Within LAK on r2SCAN geometries, an H atom (of a hydroxyl; nearest O at 1.012 and 1.49 Å; its O has Ga at 1.94 Å (which has 5 O), In at 2.33 Å (6 O), In at 2.62 Å (4 O)) at interstitial H (charge -1; as a hydroxyl; nearest metals Ga at 2.4 Å, In at 2.5 Å, Ga at 2.6 Å, In at 2.6 Å and In at 2.7 Å) in amorphous indium-gallium oxide (2:1 In:Ga) (remark: such values missed their lab check, which had only other elements; a learned potential made the glass; metals trap two of the electrons, and in HSE06 such forms are almost never as stable as charge +1) is found to have a quadrupolar coupling C_Q(²H) of 0.151 MHz and an EFG asymmetry parameter η of 0.13.
A gallium substitutional on silicon (Ga_Si) in zinc-blende carborundum (charge -1, no free-carrier scattering, 1e20 defects/cm³) was studied in PBEsol (partly with r2SCAN force constants) + T-matrix and Boltzmann transport (remark: the same calculation in r2SCAN missed its lab check on dopants that give free carriers; may not be converged in the phonon mesh), where its κ_L (300 K, defect mass perturbation only) equals 257 W/mK.
Within HSE06 on r2SCAN geometries, an O atom (neighbours Zn at 1.93 Å (which has 4 O), Zn at 1.97 Å (4 O), Zn at 1.98 Å (3 O), Zn at 2.01 Å (3 O); 1.94 Å from the defect) at an O vacancy holding one H (charge -1; as H on metal; the missing O was bonded to 1 Ga and 3 Zn; nearest metals Zn at 1.4 Å, Zn at 1.4 Å, Zn at 1.6 Å, Zn at 3.4 Å and Zn at 3.4 Å) in amorphous mixed oxide of indium, gallium and zinc in the atomic proportions 1:3:6 (remark: such values missed their lab check; a learned potential made the glass; metals trap two of the electrons, and in HSE06 such forms are almost never as stable as charge +1; the sign means little, as η is near 1) is found to have a ¹⁷O quadrupole coupling C_Q (eQV_zz/h) of -2.27 MHz and an EFG asymmetry parameter η of 0.85.
Al-doped tetragonal (P42/nmc) HfO2 with Al on 6.25% of cation sites and compensating vacancies on 1.56% of O sites (clamped to the polar phase's (111) plane at +1% biaxial strain, in its own lowest orientation, one quasi-random Hf30Al2O63 cell) was studied in r2SCAN+rVV10 (remark: the tetragonal cell is distorted, and is tetragonal only on average), where its mean Z* of Al equals 3.09 e, its mean Z* of Hf equals 5.17 e and its mean Z* of O equals -2.56 e.
An iridium substitutional on zinc (Ir_Zn) in wurtzite zinc(II) oxide [P63mc] was studied in DD-RSH-CAM, where its r_min(Ir–O), charge state q = +3 equals 1.82 Å, its Ir dopant offset from the lattice site at q = +3 equals 0.30 Å, its r_min(Ir–O), charge state q = +2 equals 1.90 Å, its Ir dopant offset from the lattice site at q = +2 equals 0.34 Å, its r_min(Ir–O), charge state q = +1 equals 1.97 Å and its Ir dopant offset from the lattice site at q = +1 equals 0.35 Å.
Measurements on Ti5Si4 (P41212) find a formation enthalpy of -683 kJ/mol, or -0.786 eV/atom (mass spectrometry). Ti5Si4 [P41212] was studied in rev-vdW-DF2, where its ΔE_f equals -0.79 eV/atom.
the gas-phase reaction HfBr4 + NH3 → HfBr3(NH2) + HBr was studied in ωB97M-V//PBE0-D3(BJ) (remark: not checked against measurements), where its reaction enthalpy change, ΔH_rxn (298 K) equals 69.6 kJ mol⁻¹, its free energy change ΔG for the reaction at 298 K, 1 bar equals 59 kJ mol⁻¹, its free energy change ΔG for the reaction at 500 K, 1 bar equals 51 kJ mol⁻¹ and its free energy change ΔG for the reaction at 700 K, 1 bar equals 42 kJ mol⁻¹.
interstitial O2 in amorphous In-Zn-O (In:Zn = 5:1) (mean over sites beside voids) was studied in HISS (remark: a learned potential made the glass; not checked against measurements, and a related check on crystals missed), where its effective two-electron correlation energy (U_eff) equals 0.55 eV.
Within LAK on r2SCAN geometries, an O atom (bonded to 1 In, 1 Ga and 1 Zn; 2.68 Å from the defect) at interstitial H (charge +1; as a hydroxyl; nearest metals Zn at 2.3 Å, Zn at 2.5 Å, In at 2.5 Å, In at 2.6 Å and In at 2.8 Å) in InGaZnO4 in the amorphous state (remark: such values missed their lab check; a learned potential made the glass) is found to have a ¹⁷O quadrupole coupling C_Q (eQV_zz/h) of 5.02 MHz.
Within r2SCAN+rVV10//rev-vdW-DF2, CH3N(CH3)CH2CH2NCH3(ads) → CH3N(CH3)CH2CH2NCH2(ads) + H(ads) on Si-terminated CoSi2(111) (remark: not checked against measurements) is found to have a reaction energy E_rxn, non-interacting separate adsorbates of 0.35 eV.
Within scalar-relativistic CCSD(T), a single gas-phase pair of neutral Se and Tl atoms (lowest electronic state found, relative to the separate atoms) (remark: not checked against measurements) is found to have a pair potential V(r) at r = 0.5 Å of 3286.4 eV, a pair potential V(r) at r = 0.6 Å of 1752.4 eV, a pair potential V(r) at r = 0.7 Å of 1014.1 eV, a pair potential V(r) at r = 0.8 Å of 615.2 eV, a pair potential V(r) at r = 0.9 Å of 378.5 eV and a pair potential V(r) at r = 1 Å of 234.8 eV.
gaseous V(NMe2)2 (name: bis(dimethylamido)vanadium) was studied in B2GP-PLYP-D3(BJ)//ωB97X-D3(BJ) (remark: not checked against measurements), where its vertical electron affinity equals -0.04 eV.